Computed values

Formula  Space group  Case  Theory  Remark  Result  experiment
Rb2Na4Ag2S3O  Pm  -  DFT-PBEsol  doubtful: it relaxed to a cell whose proportions differ from the given one's by over 8%  mean electronic relative permittivity 3.685; long-wavelength refractive index (mean over directions) 1.920  -
BaCaBO3F  P-6  -  PBEsol+U  -  mean electronic relative permittivity 2.982; long-wavelength refractive index (mean over directions) 1.727; birefringence (extraordinary less ordinary index) -0.033  -
BaWSe4  I41/amd  (001) plane strained biaxially by +1%  DFT (r2SCAN)  -  mean electronic relative permittivity 4.903; long-wavelength refractive index (mean over directions) 2.214  -
Zn2InPN4  Pmn21  -  r²SCAN+D4  -  mean electronic relative permittivity 5.419; long-wavelength refractive index (mean over directions) 2.328  -
SrPtSO6  P312  -  DFT (LDA)  -  mean electronic relative permittivity 4.713; long-wavelength refractive index (mean over directions) 2.171; birefringence (extraordinary less ordinary index) -0.530  -
Mg2CdZnTe4  P-4m2  +3% biaxial strain in the (110) plane, other dimensions held  DFT-PBEsol  doubtful  mean electronic relative permittivity 7.294; long-wavelength refractive index (mean over directions) 2.701  -
trigonal AgC2N3  P3121  under +4.5% shear between [0001] and [11-20]  r²SCAN+D4  -  mean electronic relative permittivity 3.619; long-wavelength refractive index (mean over directions) 1.902  -
MgSiAsP  I212121  -  DFT-PBEsol  doubtful  mean electronic relative permittivity 9.559; long-wavelength refractive index (mean over directions) 3.092  -
wurtzite ZnS  -  -  EV93  -  mean electronic relative permittivity 5.263; long-wavelength refractive index (mean over directions) 2.294; birefringence (extraordinary less ordinary index) 0.024  ZnS (phase not stated): electronic permittivity 5.07 (square of refractive index, labelled sodium D line), refractive index 2.356 (298 K); ZnS (wurtzite, P63mc): size of the birefringence 0.02
BaBeSiO4  Cm  -  r²SCAN+D3(BJ)-ATM  -  mean electronic relative permittivity 2.824; long-wavelength refractive index (mean over directions) 1.680  -
La2O3  Pbcn  -  DFT (r2SCAN)  -  mean electronic relative permittivity 4.289; long-wavelength refractive index (mean over directions) 2.071  La2O3 (P-3m1): electronic permittivity 4 (from refractive index squared), refractive index 2
Na2AgAsS4  I-4  -  DFT-PBEsol  doubtful  mean electronic relative permittivity 6.001; long-wavelength refractive index (mean over directions) 2.450  -
Ca4BiSeSI  I-4m2  -  r²SCAN+D4  -  mean electronic relative permittivity 6.222; long-wavelength refractive index (mean over directions) 2.494  -
ordered BaMgTe0.5Se1.5  Pm  -  DFT-PBEsol  -  mean electronic relative permittivity 6.946; long-wavelength refractive index (mean over directions) 2.635  -
KTaO3  Amm2  -  DFT (r2SCAN)  -  mean electronic relative permittivity 4.911; long-wavelength refractive index (mean over directions) 2.216  KTaO3 (Pm-3m): electronic permittivity 4.3 (single crystal, infrared reflectivity), refractive index 2.2256 (single crystal, at 633 nm, refractive index at 1539 nm)
ordered Sr0.5Ca0.5HfO3  Imm2  -  r²SCAN+D3(BJ)-ATM  -  mean electronic relative permittivity 4.078; long-wavelength refractive index (mean over directions) 2.019  -
CsLiZnTe2  I-4m2  -  DFT (LDA)  -  mean electronic relative permittivity 6.276; long-wavelength refractive index (mean over directions) 2.505; birefringence (extraordinary less ordinary index) -0.244  -
Fr2Ag3Au3S4  P-1  -  DFT-PBEsol  -  mean electronic relative permittivity 5.471; long-wavelength refractive index (mean over directions) 2.339  -
KMgPCl6  P312  (10-10) plane strained biaxially by +3.6%  DFT (LDA)  -  mean electronic relative permittivity 3.164; long-wavelength refractive index (mean over directions) 1.779  -
Lu2BiPO6  R3m  -  AK13  -  mean electronic relative permittivity 3.280; long-wavelength refractive index (mean over directions) 1.811; birefringence (extraordinary less ordinary index) -0.051  -
ordered MgGe0.5Si0.5As2  I-4  keeping the Mg2SnSiAs4 lattice  DFT-PBEsol  doubtful  mean electronic relative permittivity 11.92; long-wavelength refractive index (mean over directions) 3.453  -
ordered ZnSiAs0.5P1.5  C2  -  DFT-PBEsol  doubtful  mean electronic relative permittivity 11.32; long-wavelength refractive index (mean over directions) 3.364  -
ordered In0.5Ga1.5Ge2O7  R-3m  -  DFT-PBEsol  doubtful  mean electronic relative permittivity 4.978; long-wavelength refractive index (mean over directions) 2.231  -
ZnLa2SiO6  R-3  -  EV93  -  mean electronic relative permittivity 4.835; long-wavelength refractive index (mean over directions) 2.199; birefringence (extraordinary less ordinary index) -0.032  -